We ran WC on scheelite-type AgReO4 ((100)-plane biaxial strain: +2.4%) and found that its E_strain is 3.576 meV/atom and its average in-plane normal stress (+ tensile, − compressive) is 1.556 GPa. When SnWO5 (space group I4mm) is calculated with HSE06@PBE, the calculated minimum direct band gap is 4.193 eV. When ordered Ga0.8Al0.2As (space group #160) is calculated with GFN1-xTB (tight binding), the GH is 29.20 GPa, the Young's modulus (Voigt–Reuss–Hill average) is 74.71 GPa, the VRH Poisson's ratio is 0.280, the Vickers hardness predicted by an empirical model is 4.409 GPa, the isotropic aggregate VP is 4.460 km/s and the shear sound speed (polycrystalline) is 2.467 km/s. We ran PBE+D3(BJ) on ZrPtS4 (space group #10) ((100)-plane biaxial strain: -3%) and found that its lattice parameter a is 5.746 Å, its unit cell dimension b is 3.501 Å, its unit cell dimension c is 5.653 Å, its density is 6.064 g/cm³, its nearest-neighbor distance averaged over all atoms is 2.441 Å and its minimum first-shell distance around S is 2.410 Å. When ZrSiO4 (space group #216) (with the lattice vectors of TiSiO4) is calculated with r2SCAN, the calculated band gap Eg is 5.5 eV. In the lab, unstrained ZrSiO4 (I41/amd) shows a band gap of 7.1 eV (estimate from synchrotron-excited luminescence spectra). We ran revPBE on NiAs-type PtSn and found that its D(E) averaged from about 0.2 eV below to about 0.2 eV above EF is 0.399 states/eV per atom and its average Fermi velocity is 9.136 10⁵ m/s. When GdLuO3 (space group #156) is calculated with PBE, the Debye temperature derived from elastic moduli is 275.9 K. When anatase-type ZrO2 (space group #141) is calculated with LDA, the static k value is 15. Experimentally, ZrO2 (phase not stated) has a static permittivity of 25. When Ni2AuSn (space group #63) (+2.4% [100] uniaxial strain) is calculated with PBEsol, the D(E) averaged from about 0.2 eV below to about 0.2 eV above EF is 0.538 states/eV per atom, the E_strain is 0.876 meV/atom and the tension-positive uniaxial stress is 0.939 GPa. When spherocobaltite (CoCO3) (ferromagnetic) is calculated with PBE, the lattice parameter a is 4.692 Å, the unit cell dimension c is 15.01 Å, the density is 4.143 g/cm³ and the nearest-neighbor distance averaged over all atoms is 1.463 Å. Experimentally, CoCO3 (R-3c) has a density of 4 g/cm³. Experimentally, CoCO3 (calcite type (cobalticalcite), R-3c) has a = 4.658, c = 14.958 Å (299 K, X-ray diffraction). When ordered Ge0.7Si0.3 (space group #160) ((0001)-plane biaxial strain: -3%) is calculated with PBEsol, the average in-plane normal stress (+ tensile, − compressive) is -6.266 GPa. We ran PBE on Li2VNbO6 (space group #146) (remark: doubtful) and found that its electron effective mass is 2.01 m₀. We ran revPBE+SOC on B1 ZrN ((001)-plane biaxial strain: +2%) and found that its D(E) averaged from about 0.2 eV below to about 0.2 eV above EF is 0.354 states/eV per atom and its average Fermi velocity is 9.591 10⁵ m/s. We ran PBEsol on TiSi2C3 (space group #156) (under 15 GPa) and found that its dilatation ΔV/V is -7.160 %. When Hf2SiN4 (space group #122) ((001)-plane biaxial strain: +1.2%) is calculated with MACE-MPA-0+D3(BJ) (machine-learned potential), the E_strain is 3.806 meV/atom and the average in-plane normal stress (+ tensile, − compressive) is 4.210 GPa. When TiSiO4 (space group #65) (+1.5% biaxial strain parallel to (010), zero out-of-plane strain) is calculated with LDA, the directional harmonic mean hole mass ⟨1/mh*⟩⁻¹ is 1.890 m₀. When SrTi2SnO6 (space group #225) is calculated with PBEsol (remark: without LO-TO splitting), the highest optical phonon frequency at Γ is 823 cm^-1. When Ag3CuNi2Sn2 (space group #115) (+1.6% [100] uniaxial strain) is calculated with PBE, the unit cell dimension c is 6.768 Å, the density is 9.437 g/cm³, the nearest-neighbor distance averaged over all atoms is 2.739 Å, the minimum first-shell distance around Sn is 2.710 Å, the maximum first-shell bond length around tin is 3.219 Å and the ⟨ε⊥⟩ is -0.657 %. We ran PBEsol on MgNi4S6 (space group #148) (-1.5% [0001] uniaxial strain) and found that its volume is 14 Å³ per atom. When Zn3Sb2 (space group #224) (under 1.5 GPa) is calculated with SevenNet-0 (machine-learned potential), the volume is 25 Å³ per atom. We ran PBE+D3(BJ) on hexagonal Na3Sb (space group P63/mmc) (+1.5% biaxial strain in the (0001) plane, other dimensions held) and found that its frequency of the lowest Γ-point optical mode (negative values denote imaginary frequencies) is 43.44 cm^-1. We ran r2SCAN on ordered PdSe0.75S1.25 (space group #146) ((10-10)-plane biaxial strain: +3%) and found that its unit cell dimension c is 10.74 Å, its density is 6.023 g/cm³, its nearest-neighbor distance averaged over all atoms is 2.259 Å, its minimum first-shell distance around S is 2.036 Å, its maximum first-shell bond length around sulfur is 2.630 Å and its ε⊥ (normal to the (10-10) plane) is -3.354 %. When MgCd2Te3 (space group #156) ((0001)-plane biaxial strain: +1%) is calculated with PBEsol (remark: doubtful), the one-third of the trace of the high-frequency dielectric tensor is 7.826. When SrCd2As2 (space group #164) is calculated with GW (G₀W₀@PBE), the calculated band gap Eg is 0.7 eV. When TiO2 (space group #136) (with the lattice vectors of SnO2) is calculated with MACE-MPA-0 (machine-learned potential) (remark: without LO-TO splitting), the highest optical phonon frequency at Γ is 615 cm^-1. As measured, unstrained TiO2 (rutile, P42/mnm) has a highest zone-centre phonon of 826 cm⁻¹ (single crystal, B2g mode). We ran PBEsol on ordered Ga0.5Al0.5P (space group #160) (remark: without LO-TO splitting) and found that its highest optical phonon frequency at Γ is 437 cm^-1. We ran PBEsol on BiIn3O6 (space group R3) (-1% biaxial strain in the (11-20) plane) and found that its unit cell dimension c is 14.59 Å, its density is 8.016 g/cm³, its nearest-neighbor distance averaged over all atoms is 2.153 Å, its minimum first-shell distance around O is 2.111 Å, its maximum first-shell bond length around oxygen is 2.438 Å and its ε⊥ (normal to the (11-20) plane) is 0.979 %. We ran PBE on Cu2OSe (space group #187) (under 6 GPa) and found that its volume is 15 Å³ per atom. When InGaAsSb (space group #6) is calculated with r2SCAN, the volume is 29 Å³ per atom. We ran HSE06@PBE on sphalerite (ZnS) ((110)-plane biaxial strain: -0.75%) and found that its calculated minimum direct band gap is 3.408 eV. When unstrained ZnS (β, zincblende, F-43m) is measured, the band gap is 3.84 eV. We ran PBEsol on Al2TaSbO8 (space group #8) (remark: doubtful) and found that its directional harmonic mean hole mass ⟨1/mh*⟩⁻¹ is 3.275 m₀. We ran rev-vdW-DF2 on ordered W0.75Mo0.25Se2 (space group #187) (+0.75% [1-100] uniaxial strain) and found that its lattice parameter a is 3.320 Å, its unit cell dimension c is 26.11 Å, its density is 8.559 g/cm³, its nearest-neighbor distance averaged over all atoms is 2.544 Å, its minimum first-shell distance around W is 2.546 Å and its maximum first-shell bond length around tungsten is 2.552 Å.